Calculated properties

r²SCAN gives CuNi₄O₅ (No. 12) a formation enthalpy of -1.1 eV per atom.
r²SCAN+rVV10 gives Mn₂O₃(OH) (No. 31) a compression modulus of 135 GPa.
r²SCAN predicts that AlCrO₃(AsO₄) (No. 1) (element: Li) has a mean binding energy of lithium atoms occupying interstitial voids of 3.87 eV per atom, an average Li insertion potential vs. Li metal of 3.87 V, a volume expansion upon Li insertion of -2.6 %, a lithium atoms accommodated per host formula unit of 1 and an E_hull of the Li-filled phase (that phase excluded from the hull) of 49 meV/atom.
r²SCAN predicts that Fe₃RhO₆ (No. 33) has a volumetric mass density of 5.70 g/cm³, an energy above the convex hull of competing phases of 24 meV/atom and a cohesive energy of 5.11 eV per atom.
r²SCAN predicts that Ag₂Ba₂MnO₂Se₂ (No. 139) has a volumetric mass density of 6.66 g/cm³, an energy above the convex hull of competing phases of 97 meV/atom and a cohesive energy of 4.32 eV per atom.
HSEsol gives CaAl₂Se₄ (No. 66) a formation enthalpy of -1.4 eV per atom.
HSE06 predicts that AgBiSeCl₂ (No. 63) has a theoretical lowest direct bandgap of 1.96 eV.
r²SCAN predicts that K₂CuNbSe₄ (No. 70) has a mean atomic volume of 29 Å3/atom.
r²SCAN gives ZnMnPt2O6 (Cmmm) a formation enthalpy of -1.1 eV per atom.
r²SCAN predicts that Na₄FeO₄ (No. 82) (remark: the magnetic order is undecided) has a max. atomic moment of 2.86 Bohr magnetons, a spontaneous magnetization of 0.00 T and a lowest energy among non-FM spin configurations, referenced to FM of -0.9 meV per magnetic atom. Measurements on Na4FeO4 (P-1) find an ordered moment of 3.36 μB (for Fe, give or take 0.12, at 2 K, by neutron diffraction, on a powder).
HSE06 gives MgBe₄CN₂ (No. 166) a theoretical E_gap of 3.3 eV.
HSE06 gives SrBeSbH (P3m1) a theoretical lowest direct bandgap of 2.76 eV.
r²SCAN gives LaAs2 (P21/c) a volumetric mass density of 6.28 g/cm³, an energy above the convex hull of competing phases of -12 meV/atom and a cohesive energy of 4.46 eV per atom. As measured, LaAs2 (high-temperature LaAs2 type (above 750 C), C2/c) has a density of 6.389 g/cm³ (B2/b setting, gamma = 135.16 deg, X-ray diffraction).
PBEsol gives layered perovskite Na₂Eu₂Ti₃O₁₀ a Hubbard-I promotion energy of an f electron into empty conduction states of 8.8 eV.
HSE06 gives CsLiSi₂ (No. 227) a theoretical E_gap of 1.2 eV.
r²SCAN gives K₂BaTl₆ (No. 176) a net magnetization of 0.0 μ_B/atom.
r²SCAN+rVV10 gives BaSe₁₁O₂₃ (No. 6) a volumetric mass density of 4.46 g/cm³, an energy above the convex hull of competing phases of 34 meV/atom and a cohesive energy of 3.71 eV per atom.
r²SCAN gives K₂Pt₃Se₄ (No. 69) a volumetric mass density of 6.83 g/cm³, an energy above the convex hull of competing phases of 30 meV/atom and a cohesive energy of 3.98 eV per atom.
r²SCAN gives Fe₄IrP (No. 164) a formation enthalpy of -0.1 eV per atom.
r²SCAN+rVV10 predicts that beta-SrBr2 (Fm-3m) has a compression modulus of 33 GPa.
r²SCAN+rVV10 gives Rb₂O (No. 87) a mean atomic volume of 35 Å3/atom. In experiments on Rb2O (Fm-3m), the volume is 25.52 Å³/atom (diffraction).
r²SCAN+rVV10 predicts that Mg₃PN (No. 194) has a mean atomic volume of 16 Å3/atom.
r²SCAN gives KAlICl₃ (No. 33) a mean atomic volume of 34 Å3/atom.
PBE gives Sr₂ScUO₆ (No. 87) a theoretical lowest direct bandgap of 0.86 eV.